First-principles data

At the PBE0 level, rocksalt PbSe shows a computed Eg of 1.32 eV. In experiments on PbSe (Fm-3m), the band gap is 0.28 eV (300 K). According to HSE06, VCeO4 in I4_1/amd has a computed Eg of 2.17 eV. As measured, it has a band gap of 1.8 eV (powder, diffuse reflectance). At the r2SCANh level, BaPd(IO3)4 in P1 (on the r2SCAN structure) shows a computed Eg of 3.36 eV. As measured, it has a band gap of 1.97 eV (UV-vis diffuse reflectance). At the G₀W₀@HSE06 level, InSb (r2SCAN+rVV10 optimized structure) shows a computed Eg of 0.36 eV. Experiment gives it a band gap of 0.17 eV (298 K, direct). According to B3LYP, CsLaP4O12 in P21 has a computed Eg of 7.34 eV. According to mBJ, rocksalt AgCl (r²SCAN-relaxed geometry) has a computed Eg of 2.93 eV. In the lab, AgCl (Fm-3m) shows a band gap of 3.0 eV. At the r2SCANh level, α-CoI2 in P-3m1 (at the r2SCAN+U+rVV10 geometry) shows a computed Eg of 2.31 eV. According to MS2, rocksalt LiBr has a computed Eg of 5.99 eV. In the lab, it shows a band gap of 7.6 eV (NaCl structure).